formula  symmetry  method  remark  bulk/shear modulus ratio  longitudinal sound velocity v_L [km s⁻¹]  speed of sound (transverse waves) [km s⁻¹]  Debye velocity [km s⁻¹]  Debye temperature T_D [K]  κ_min [W/mK]  expt.
NbCoSr4O8  #65  r²SCAN+U  -  1.69  6.71  3.86  4.28  537  1.4  -
GdNO5H2  #4  r²SCAN+rVV10  -  1.78  4.64  2.63  2.93  407  1.2  -
C54 Al2Ru  -  r²SCAN  -  1.60  7.35  4.29  4.76  592  1.5  Debye temperature 520 K (orthorhombic TiSi2 type, ceramic, from elastic constants, ultrasonic pulse echo)
TiIrPtGa  I-4m2  r²SCAN  metallic, and in good metals electrons carry most of the heat  2.47  5.02  2.57  2.88  351  0.95  -
CoY2C4  #72  r²SCAN  metallic, and in good metals electrons carry most of the heat  2.17  6.70  3.58  4.00  508  1.4  -
InCa4GeN2  #38  r²SCAN  metallic, and in good metals electrons carry most of the heat  1.46  5.26  3.15  3.48  378  0.85  -
Sn7Pd4La3  #12  r²SCAN  metallic, and in good metals electrons carry most of the heat  2.80  3.83  1.88  2.12  219  0.51  -
NiZnGe2O6  #15  r²SCAN+U  -  2.11  6.07  3.27  3.65  489  1.4  -
aluminum oxide  #11  r²SCAN  -  1.96  7.93  4.37  4.87  668  2.0  Al2O3 (R-3c): transverse speed of sound 6.402 km/s (295 K, Voigt-Reuss-Hill average of measured elastic constants); Al2O3 (phase not stated): longitudinal speed of sound 10.88 km/s (polycrystal, 194.65 K, ultrasonic), Debye temperature 970 K
SnGa3Sc4  #25  r²SCAN  metallic, and in good metals electrons carry most of the heat  1.66  5.40  3.12  3.46  374  0.85  -
CrMgSi2O6  #15  r²SCAN+U  -  1.84  7.38  4.15  4.61  620  1.8  -
beta-Sn5Ti6  -  r²SCAN  metallic, and in good metals electrons carry most of the heat  1.78  5.31  3.01  3.34  371  0.88  -
AgSrF4  #140  r²SCAN  -  2.52  4.59  2.34  2.62  314  0.83  -
CoCaSrN2  #12  r²SCAN  -  2.00  4.55  2.49  2.78  321  0.80  -
AgMoO6P  #14  r²SCAN  -  2.29  4.88  2.56  2.87  366  1.0  -
Fe2Y3Ge4  #12  r²SCAN  metallic, and in good metals electrons carry most of the heat  1.80  4.97  2.81  3.12  346  0.81  -
Ca5GeSi2  #140  r²SCAN  metallic, and in good metals electrons carry most of the heat  1.38  5.76  3.50  3.87  383  0.79  -
ordered In0.5Al0.5F2  #15  r²SCAN  -  2.20  4.06  2.16  2.41  302  0.83  -
Ba5Si2N6  #19  r²SCAN  -  2.62  4.29  2.16  2.42  270  0.68  -
CdZnS2  I-42d  r²SCAN  -  2.77  4.75  2.35  2.63  279  0.66  -
Ti4NbCo  P4/mmm  r²SCAN  metallic, and in good metals electrons carry most of the heat  3.18  5.66  2.67  3.00  354  0.96  -
BiYK2Te4  #10  r²SCAN+rVV10  -  1.64  3.30  1.92  2.13  192  0.37  -
FeTi5Sb3  #193  r²SCAN  metallic, and in good metals electrons carry most of the heat  2.14  5.33  2.86  3.20  366  0.91  -
MnCoNiS3  #11  r²SCAN+rVV10  -  1.49  3.79  2.26  2.50  290  0.70  -